In₃Au₇Pt₂ [P4/mmm, No. 123] | r²SCAN | shear modulus 35 GPa | Young's modulus 98 GPa
PdK₂Br₆ [Fm3̄m, No. 225], gap: HSE06, wavelength: 589, thickness: 500 | an independent-particle absorption spectrum (r²SCAN+rVV10, shifted to HSE06's gap) | calculated height of the onset of absorption above the band gap 0.65 eV | spread of the onset of absorption between polarisations 0.00 eV | absorption coefficient at 589 nm 10.45 per μm | limiting solar efficiency of a film 500 nm thick 15.1 % | refractive index at 589 nm 3.13 | birefringence at 589 nm 0.000
Au₉Rb₄ [R3̄m, No. 166] | r²SCAN | density 10.32 g/cm³ | cohesive energy 2.86 eV/atom | states at Fermi level 0.28 per eV per atom
CsAgHgTe2 [Pnma], no spin | r²SCAN+rVV10 | bulk modulus 35 GPa
beta-FeNaO₂ | PBE0 | largest atomic moment 3.74 μB | magnetisation 0.00 T | lead of parallel spins over the best other order -282 meV per magnetic atom [experimental value: ordered moment = 4.2 μB (β, for Fe, 290 K); FeNaO2 (R-3m): saturation moment per atom = 1.25 μB (in a saturating field, pulsed-field magnetization to 25 T)]
CuCaSi [P6₃/mmc, No. 194] | GGA-PBE | magnetic moment 0.00 μB/atom
IrNiSr₂O₆ [I4/m, No. 87] | r²SCAN | magnetic moment 0.00 μB/atom
WSnBa₂O₆ [R3, No. 146] | r²SCAN | formation energy -2.51 eV/atom